Calculations on Pd3P2S8 (P-3m1, #164) with r2SCAN0 yield a calculated lowest direct bandgap of 3.71 eV.
Calculations on Sb2O5 (C2/c) with HSE06+D3 yield a calculated lowest direct bandgap of 2.66 eV.
Calculations on AgTe (Pnma, #62) (on the r2SCAN+rVV10 structure) with evGW0 yield a calculated lowest direct bandgap of 0.85 eV. As measured, it has a band gap of 0.73 eV (orthorhombic).
With B3LYP, we obtain for orthorhombic CuGeO3 (Pmma) a calculated lowest direct bandgap of 4.33 eV. Measurements on CuGeO3 (dehydrated dioptase type, R-3) find a band gap of 3.47 eV (powder, 300 K, UV-VIS reflectance).
With r2SCAN+D3, we obtain for pyrope (Mg3Al2Si3O12) a calculated lowest direct bandgap of 6.19 eV. In experiments on it, the band gap is 8.7 eV (pyrope, 300 K, normal-incidence specular reflectance).
With r2SCAN+D4, we obtain for antiferroelectric orthorhombic NaNbO3 (Pbcm, #57) a calculated lowest direct bandgap of 2.93 eV. Measurements on it find a smallest direct gap of 4.45 eV (295 K, spectroscopic ellipsometry).
Calculations on ScSI (Pmmn, #59) with DFT-PBEsol yield a calculated lowest direct bandgap of 1.62 eV.
Calculations on B1 YN (on the r2SCAN structure) with G₀W₀@PBE yield a calculated lowest direct bandgap of 1.39 eV. When it is measured, the smallest direct gap is 1.45 eV (powder, optical absorption edge).